Simulation summary

## orthorhombic lanthanum silver telluride (LaAgTe2) [No. 19]
HISS results
theoretical bandgap energy: 1.85 eV

## hexagonal yttrium gold aluminum silicide (Y3AuAl3Si2) [No. 189]
hybrid DFT (HSE06) results
theoretical bandgap energy: 0.00 eV

## rhombohedral ordered AlP0.4As0.2Sb0.4 [No. 160]
DFT (LDA) results
theoretical bandgap energy: 0.36 eV

## cubic ordered PtAl0.25Ga0.75Ge [No. 215], [001] axis strained uniaxially by -2%
DFT (r2SCAN) results
theoretical bandgap energy: 0.00 eV

## MgHg3Se4 [P-43m], on the lattice of MgHg3S4
DFT (r2SCAN) results
theoretical bandgap energy: 0.60 eV

## tetragonal intermetallic Ni4CuAl3 [No. 123]
hybrid DFT (HSE06) results
theoretical bandgap energy: 0.00 eV

## YZrPd2 [Amm2]
HISS results
theoretical bandgap energy: 0.00 eV

## triclinic Ge4RuP4 [No. 1], +3% (001) biaxial strain
DD-r²SCANH results
theoretical bandgap energy: 1.48 eV

## triclinic ordered K0.25Rb0.75IBr0.5Cl0.5 [No. 1]
MGGAC results
theoretical bandgap energy: 2.94 eV

## black P [Cmce], +4.5% shear strain between [100] and [001]
r²SCAN+rVV10 results
theoretical bandgap energy: 0.00 eV
experimental value: unstrained P (black phosphorus (orthorhombic layered), Cmce): band gap 0.29 eV (2 K, photoluminescence)

## HfSiO4 [I41/amd], +1% uniaxial strain along [001]
DFT (PBEsol) results
theoretical bandgap energy: 5.36 eV
experimental value: unstrained HfSiO4 (amorphous): band gap 6.0 eV

## orthorhombic AgGaC4P2N2 [No. 35]
DD-PBE0 results
theoretical bandgap energy: 5.91 eV

## SrCd2N2 [P-3m1], on the lattice of SrCa2N2
TPSSh results
remark: doubtful: the k-mesh, or the interpolation on it, may be too coarse
theoretical bandgap energy: 0.23 eV

## rhombohedral Mg4Te7O [No. 146]
hybrid DFT (HSE06) results
theoretical bandgap energy: 1.07 eV

## cubic Sr3GeO5 [No. 215], under 5 GPa
TPSSh results
theoretical bandgap energy: 3.59 eV

## infinite-layer LaNiO2, -0.8% (001) biaxial strain
hybrid DFT (HSE06) results
theoretical bandgap energy: 0.00 eV